{"formula": "monoclinic NbOClBr₂", "sg": "C2", "xc": "r2SCAN+D3(BJ)", "V/N [Å³ per atom]": 25}
{"formula": "BaAgP", "sg": "P-6m2", "observed": "BaAgP (P63/mmc): volume = 25.76 Å³/atom (diffraction)", "xc": "r²SCAN", "V/N [Å³ per atom]": 26}